When unstrained ZrO2 (monoclinic, P21/c) is measured, the smallest direct gap is 5.3 eV (electron energy loss spectroscopy). ZrO2 (Pca21) (+0.8% uniaxial strain along [001]) was studied in r2SCAN0, where its calculated smallest direct gap equals 6.735 eV.
Within PBEsol+D3(BJ), a free-standing 2D crystal of Bi2Te2Se (under an in-plane biaxial strain of -0.8%) is found to have a calculated smallest direct gap of 1.280 eV.
Experiment gives C (diamond, Fd-3m) a smallest direct gap of 7.4 eV (298 K). Within non-SCC DFTB (tight binding), lonsdaleite (carbon) (P6_3/mmc) is found to have a calculated smallest direct gap of 7.499 eV.
Experiment gives InSb (zincblende, F-43m) a band gap of 0.18 eV (298 K). Within PBE0, wurtzite InSb (P63mc) is found to have a calculated smallest direct gap of 0.857 eV.
Within DFT-PBE, GeC7 (P-43m) is found to have a calculated smallest direct gap of 2.507 eV.
Zn2SiGeP4 (Pc) was studied in mBJ, where its calculated smallest direct gap equals 2.126 eV.
ordered Ge0.5Sn0.5O2 (P2_1/c) (+1.6% (001) biaxial strain) was studied in DFT-PBE, where its calculated smallest direct gap equals 0.660 eV.
Within rev-vdW-DF2, WMoSe3Te (P3m1) (-3% uniaxial strain along [1-100]) is found to have a calculated smallest direct gap of 0.788 eV.
Within r2SCANh, Ge4ScBi3Te10 (Pm) (+1.5% biaxial strain in the (001) plane) (remark: doubtful: the step to a band edge, which was taken from another method's bands, may not hold here) is found to have a calculated smallest direct gap of 1.106 eV.
GaIn2N3 (I4/mmm) (at the lattice parameters of Sc2GaN3) was studied in DFT-PBEsol, where its calculated smallest direct gap equals 1.792 eV.
In the lab, ZrSe2 (P-3m1) shows a smallest direct gap of 1.61 eV. Within GFN1-xTB (tight binding), zirconium diselenide (I4_1/amd) is found to have a calculated smallest direct gap of 0.477 eV.
Within PW91, Ti2PbSrO6 (Fm-3m) (at the lattice parameters of SrCaTi2O6) is found to have a calculated smallest direct gap of 1.942 eV.
Measurements on Cs2PtCl6 (Fm-3m) find an optical gap of 2.16 eV (powder). Within HSE06@PBE, vacancy-ordered double perovskite Cs2PtCl6 (Fm-3m) is found to have a calculated smallest direct gap of 3.410 eV.
SnTiBa2O6 (P4/mmm) (uniaxial strain ∥ [001]: +2%) was studied in LDA (VWN), where its calculated smallest direct gap equals 2.722 eV.
Measurements on unstrained KBiS2 (alloy, Fm-3m) find a band gap of 1.23 eV (diffuse reflectance). potassium bismuth sulfide (R-3m) (at the lattice parameters of TlBiS2) was studied in GLLB-SC, where its calculated smallest direct gap equals 3.155 eV.
Experiment gives unstrained SiC (cubic, F-43m) a smallest direct gap of 6.0 eV (300 K). Within DFT (LDA), 4H-silicon carbide (+3.6% equibiaxial strain in (0001), other strain components zero) is found to have a calculated smallest direct gap of 3.110 eV.
Within WC, Sn2ZrTiO6 (P4/mmm) is found to have a calculated smallest direct gap of 1.139 eV.
SnPbP2 (R3m) (at the lattice parameters of PbSnAs2) was studied in PBE+D3(BJ), where its calculated smallest direct gap equals 0.329 eV.
ScInAl2O6 (R3) (+2% biaxial strain in the (11-20) plane) was studied in DFT-HSE06, where its calculated smallest direct gap equals 5.202 eV.
Within GW (G₀W₀@PBE), cubic lithium bismuthide is found to have a calculated smallest direct gap of 1.705 eV.
Within PBE+D3(BJ)+SOC, a free-standing 2D crystal of indium monosulfide is found to have a calculated smallest direct gap of 1.952 eV.
As measured, unstrained AlF3 (R-3c) has a band gap of 11.0 eV (approximate value). Within DFT-PBE, aluminum trifluoride (R-3c) (at the lattice parameters of RhF3) is found to have a calculated smallest direct gap of 6.797 eV.
Within DFT-PBEsol, Zn4Cd3S4Se3 (R3m) is found to have a calculated smallest direct gap of 0.679 eV.
Within PW91, ordered Sc0.5In0.5N (P4/mmm) is found to have a calculated smallest direct gap of 0.745 eV.
Within r2SCAN0, SnMgO2 (P2_1/m) (+1% strain along [010], no Poisson relaxation) is found to have a calculated smallest direct gap of 4.168 eV.
Sr4GeBr4 (P-43m) (at the lattice parameters of Ca4GeBr4) was studied in PBE+D3(BJ), where its calculated smallest direct gap equals 0.277 eV.
Within GW (G₀W₀@PBE), Al2InSb3 (P3m1) (uniaxial strain ∥ [0001]: -0.5%) is found to have a calculated smallest direct gap of 1.264 eV.
AlScLa2O6 (I4/m) (+1.5% equibiaxial strain in (100), other strain components zero) was studied in DFT-PBE, where its calculated smallest direct gap equals 3.352 eV.
ilmenite-type MgSnO3 (R-3) was studied in PBE0@PBE, where its calculated smallest direct gap equals 5.513 eV.
AgLiClBr (P4/mmm) (+2.4% equibiaxial strain in (100), other strain components zero) was studied in PBE0@PBE, where its calculated smallest direct gap equals 4.930 eV.
Within DFT-HSE06, ordered Hf0.25Ti0.75O2 (Immm) (+1.5% (001) biaxial strain) is found to have a calculated smallest direct gap of 3.642 eV.
BiAuAsBr (R3m) was studied in DFT (LDA), where its calculated smallest direct gap equals 0.818 eV.